formula	space group	method	atomic volume [Å³/atom]	experiment
RhSnTe4	No. 12	r2SCAN+rVV10	28	-
CaMg2Au8	C2/m	DFT-r2SCAN	18	-
Zr6SnO2F22	No. 186	DFT-r2SCAN	12	-
C6H4N2O2S	P21/c	r2SCAN+rVV10	11	volume 11.74 Å³/atom (100 K, diffraction)
Y5Al	No. 123	DFT-r2SCAN	30	-
KAgF5	C2/m	DFT-r2SCAN	15	-
Ag2PbRuBr8	No. 10	r2SCAN+rVV10	28	-
Ba4Rh3ZrO12	No. 166	DFT-r2SCAN	14	-
CuB2C8N8	C2/m	r2SCAN+rVV10	15	-
Hg3(AsO4)Cl	No. 198	DFT-r2SCAN	17	volume 16.34 Å³/atom (diffraction)
Tl2Nb6VCl18	No. 148	r2SCAN+U	23	volume 22.35 Å³/atom (diffraction)
Cs3YBi2S6	No. 12	r2SCAN+rVV10	30	-